At the EAM (force field) level, intermetallic CoMo3 (Immm, No. 71) (remark: not the ground state) shows an average volume per atom of 15.0 Å3/atom.
According to MACE-MPA-0 (machine-learned potential), Cu2InGaO4 (C2/m) (at 7.5 GPa) has an average volume per atom of 12.2 Å3/atom.
At the PET-OMat-S (machine-learned potential) level, NbMoAs2 (niobium molybdenum arsenide) (P-6m2, No. 187) shows an average volume per atom of 17.0 Å3/atom.
At the LDA level, ordered MoSe1.5Te0.5 (P3m1, No. 156) (P3m1 order with 6% unlike pairs) shows an average volume per atom of 20.9 Å3/atom.
At the PBEsol level, Li2NbBiO6 (lithium niobium bismuth oxide) (R3, No. 146) (-1% biaxial strain in the (0001) plane) shows an average volume per atom of 11.6 Å3/atom.
According to PBE, intermetallic MgTiHg6 (P-6m2, No. 187) has an average volume per atom of 21.7 Å3/atom.
At the PBE level, Y2GaSn2As (yttrium gallium tin arsenide) (Amm2, No. 38) (-1.6% uniaxial strain along [100]) shows an average volume per atom of 24.0 Å3/atom.
At the PET-OMat-S (machine-learned potential) level, Hg4Pb4S7Se (Cm, No. 8) shows an average volume per atom of 31.0 Å3/atom.
At the BLYP level, SrNb2C2 (P2/m) (+1% biaxial strain in the (010) plane) shows an average volume per atom of 18.7 Å3/atom.
At the PBE level, Cu5Ge2 (copper germanide) (R-3m, No. 166) (-1.2% biaxial strain in the (0001) plane) shows an average volume per atom of 13.9 Å3/atom.
Experimentally, BaZnF4 (Cmc21) has a volume of 14.72 Å³/atom (113 K, diffraction). According to PBE+D3(BJ), BaZnF4 (barium zinc fluoride) (R-3m, No. 166) has an average volume per atom of 15.4 Å3/atom.
According to PBEsol, MgScAlO4 (magnesium scandium aluminum oxide) (R3m, No. 160) (-0.8% uniaxial strain along [11-20]) has an average volume per atom of 10.7 Å3/atom.
At the PBE level, YIn2N3 (yttrium indium nitride) (P-3m1, No. 164) shows an average volume per atom of 13.6 Å3/atom.
According to PBE, ordered GeS0.5Te0.5 (Pm, No. 6) (+2% biaxial strain in the (001) plane) has an average volume per atom of 27.0 Å3/atom.
In the lab, Ni (Fm-3m) shows a volume of 10.94 Å³/atom (293 K, diffraction). According to LDA, hcp Ni (P63/mmc) has an average volume per atom of 10.1 Å3/atom.
At the PBEsol level, intermetallic Cd5Ga3 (Pmmm, No. 47) (+2% biaxial strain in the (010) plane) shows an average volume per atom of 20.5 Å3/atom.
According to MACE-MPA-0 (machine-learned potential), intermetallic TaTiMo2 (Cmm2, No. 35) has an average volume per atom of 16.6 Å3/atom.
In experiments on LaAs (Fm-3m), the volume is 28.72 Å³/atom (diffraction). At the LDA level, rock-salt LaAs (Fm-3m) shows an average volume per atom of 27.9 Å3/atom.
According to MACE-MPA-0 (machine-learned potential), intermetallic AgNi2Al (P3m1, No. 156) has an average volume per atom of 13.7 Å3/atom.
Experiment gives BaS (Fm-3m) a volume of 32.58 Å³/atom (diffraction). At the PBEsol level, NaCl-type BaS shows an average volume per atom of 31.7 Å3/atom.
At the PBEsol level, ZnHgSSe (P3m1, No. 156) shows an average volume per atom of 23.9 Å3/atom.
At the MACE-MPA-0 (machine-learned potential) level, intermetallic FeCoNi2 (Pmm2, No. 25) (+2.4% biaxial strain in the (100) plane) shows an average volume per atom of 11.4 Å3/atom.
According to PBE, Mo4TaCN4 (P-6m2, No. 187) has an average volume per atom of 10.4 Å3/atom.
When Ga2O3 (C2/m) is measured, the volume is 10.44 Å³/atom (273 K, diffraction). At the PBEsol level, alpha-Ga2O3 shows an average volume per atom of 9.7 Å3/atom.
According to r2SCAN, TiVSi2 (titanium vanadium silicide) (Pmmm, No. 47) has an average volume per atom of 13.5 Å3/atom.
In the lab, unstrained InGaO3 (P63/mmc) shows a volume of 11.42 Å³/atom (diffraction). According to PBEsol, InGaO3 (indium gallium oxide) (R-3, No. 148) (-0.8% uniaxial strain along [1-100]) has an average volume per atom of 11.4 Å3/atom.
At the MACE-MPA-0 (machine-learned potential) level, PtNi3Si4 (platinum nickel silicide) (Pm, No. 6) (+1.2% biaxial strain in the (010) plane) shows an average volume per atom of 13.0 Å3/atom.
At the PBEsol level, Pb2Sn4Se3Te3 (P2/m, No. 10) (at 4 GPa) shows an average volume per atom of 27.4 Å3/atom.
At the MACE-MPA-0 (machine-learned potential) level, Ga2PN (P-4m2) (P-4m2 order) shows an average volume per atom of 16.1 Å3/atom.
According to PBE, SiSn (P63mc) (-0.5% biaxial strain in the (0001) plane) has an average volume per atom of 27.6 Å3/atom.
According to PBE, Fe3SnGe (iron tin germanide) (R3m, No. 160) (-0.75% biaxial strain in the (0001) plane) has an average volume per atom of 14.8 Å3/atom.
At the MACE-MPA-0 (machine-learned potential) level, Sc2GaAlO6 (scandium gallium aluminum oxide) (Cm, No. 8) shows an average volume per atom of 11.3 Å3/atom.